DFT results

Q: What does PBE0 give for La3YLu2O9 (space group P3m1) (+1% uniaxial strain along [0001])?
A: The computed minimum direct band gap is 6.300 eV.

Task: estimate the HSE06 result for Pb4S3Se2Te3Zn4 (space group Pm) (remark: doubtful: the cells may differ in a second way, such as a distortion that only some of them made, so their differences needn't come from the stated change).
Answer: computed minimum direct band gap 1.097 eV

Task: estimate the HSE06 result for Mg2N4SiTi (space group Pmn21).
Answer: computed minimum direct band gap 4.370 eV

As measured, LiTaO3 (R3c) has a smallest direct gap of 4.9 eV (298 K).
Task: estimate the LDA result for ferroelectric LiTaO3 (space group R3c).
Answer: computed minimum direct band gap 3.726 eV

Task: estimate the HSE06 result for yttrium platinum zinc oxide (Y2PtZnO6) (space group R-3).
Answer: computed minimum direct band gap 3.707 eV and hole effective mass (harmonic mean over directions) 1.449 m_e

Q: What does PBEsol give for CaCdO6WZn (space group R3)?
A: The computed minimum direct band gap is 2.938 eV.

Experimentally, unstrained O3Y2 (Ia-3) has a band gap of 5.5 eV.
Q: What does AM05 give for A-type O3Y2 (space group P-3m1) (uniaxial strain ε = -2.4% along [1-100])?
A: The computed minimum direct band gap is 4.484 eV.

In the lab, In0.4Ga0.6P (alloy, F-43m) shows a band gap of 1.85 eV (approximate; 30-35 nm film made by In ion implantation of GaP(111) and annealing).
Q: What does DD-RSH-CAM give for ordered In0.4Ga0.6P (space group Imm2) ((100) in-plane biaxial strain of +0.8%)?
A: The computed minimum direct band gap is 1.792 eV.

Task: estimate the r²SCAN result for AsCa2I (space group P3m1).
Answer: computed minimum direct band gap 2.499 eV

Task: estimate the GW (G0W0@PBE) result for perovskite F3KZn ((110) in-plane biaxial strain of +1.2%).
Answer: computed minimum direct band gap 8.910 eV

Q: What does MS2 give for barium calcium tin oxide (BaCaSn2O6) (space group P4/mmm)?
A: The computed minimum direct band gap is 1.789 eV.

Task: estimate the r2SCAN+rVV10 result for tantalum cobalt silicide (TaCoSi) (space group F-43m) (keeping the WCoSi lattice).
Answer: computed minimum direct band gap 1.885 eV

Q: What does BEEF-vdW give for HNaSe (space group P4/nmm) (keeping the NaHS lattice) (remark: doubtful: it relaxed to a cell whose proportions differ from the given one's by over 8%)?
A: The computed minimum direct band gap is 2.494 eV.

Q: What does HSE06 give for Al2CS (space group P-4m2)?
A: The computed minimum direct band gap is 2.264 eV and the hole effective mass (harmonic mean over directions) is 0.468 m_e.

In experiments on Pb2ScNbO6 (alloy, Pm-3m), the band gap is 3.2 eV (optical absorption edge).
Q: What does M06-SX give for lead scandium niobium oxide (Pb2ScNbO6) (space group C2/m)?
A: The computed minimum direct band gap is 3.709 eV and the optical transition energy (median) is 7.310 eV.

Q: What does M05-2X give for CSi5 (space group C222)?
A: The computed minimum direct band gap is 2.423 eV.

Task: estimate the MVS result for CO2 (space group P42/mnm) (at 1.5 GPa).
Answer: computed minimum direct band gap 8.356 eV

Task: estimate the mTASK result for C2H6Cl5TaSe (space group Cmc21).
Answer: computed minimum direct band gap 3.215 eV

Task: estimate the DSH result for alpha-CF4 (space group C2/c) (at 1.5 GPa).
Answer: computed minimum direct band gap 17.66 eV

Q: What does HSE06 give for As7B3Ga4 (space group R3m) (ε_biax = +2% in the (0001) plane, all other strains zero)?
A: The computed minimum direct band gap is 0.864 eV, the energy difference ΔE with respect to the unstrained lattice is 9.825 meV/atom and the half-trace of the in-plane stress tensor (compression negative) is 4.030 GPa.

In experiments on unstrained SnSe (orthorhombic, Pnma), the smallest direct gap is 1.2 eV (300 K).
Task: estimate the LAK result for SnSe (space group I4/m) (+1.6% biaxial strain in the (001) plane).
Answer: computed minimum direct band gap 1.725 eV

Task: estimate the r²SCAN result for ordered W0.5Mo0.5O3 (space group P3m1).
Answer: computed minimum direct band gap 2.164 eV

Measurements on unstrained O2Ti (anatase, I41/amd) find a smallest direct gap of 3.5 eV and a hole mass of 0.8 m_e (298 K).
Q: What does HSE06 give for anatase (O2Ti) (+1.12% shear deformation between [001] and [100])?
A: The computed minimum direct band gap is 4.022 eV, the hole effective mass (harmonic mean over directions) is 1.414 m_e, the energy difference ΔE with respect to the unstrained lattice is 0.233 meV/atom and the shearing stress is 0.583 GPa.

Task: estimate the LDA result for calcium indium cadmium chloride (CaIn2CdCl6) (space group R3).
Answer: computed minimum direct band gap 3.253 eV